Computed values

compound  space group  case  theory  remark  result  experiment
Pt2SSe3  -  2D sheet  DFT-r2SCAN  doubtful  electron affinity 4.29 eV  -
SiGeO4  P1  at 2 GPa  SCAN  -  calculated band gap 5.03 eV  -
cubic CSi7  P-43m  -0.8% biaxial strain in the (111) plane  DFT-PBEsol  -  volume 17.0 Å³/atom  -
monoclinic Al2PtRh  C2/m  on the lattice of RhCuAl2  DFT-PBEsol  -  mean distance to the nearest neighbour 2.562 Å; mean distance from the Pt site to its 12 nearest neighbours 2.685 Å  -
cubic SSeZn2  F-43m  -  optB88-vdW  -  volume 21.5 Å³/atom  -
rhombohedral CHfMoN  R3m  -  SevenNet-l3i5 (machine-learned potential)  without LO-TO splitting  highest zone-center phonon 613 cm-1  -
TiTaNbCo9  Amm2  -  DFT-PBE  doubtful  magnetic moment 0.35 μB/atom  -
tetragonal Ba2O9PbSn3  P4/mmm  -  HSE06@PBE  -  calculated band gap 2.74 eV  -
cubic AlN (aluminum nitride)  F-43m  +1% biaxial strain in the (111) plane  DFT-r2SCAN  -  volume 10.6 Å³/atom  unstrained AlN (P63mc): volume = 10.43 Å³/atom (diffraction)
monoclinic Ru5Ta3W2  P2/m  at 12 GPa  DFT-PBE  -  density of states within about 0.2 eV of the Fermi level 0.606 states/eV per atom  -
monoclinic C3O8Si  C2  -  DFT-PBEsol  -  lowest optical phonon at the zone centre (negative if imaginary) 134.4 cm⁻¹  -
orthorhombic calcium bromide  -  +2.4% biaxial strain in the (100) plane, other dimensions held  DFT-PBEsol  -  mean distance to the nearest neighbour 2.903 Å; shortest distance from Ca to its first shell of neighbours 2.903 Å; longest distance from Ca to its first shell of neighbours 2.925 Å  -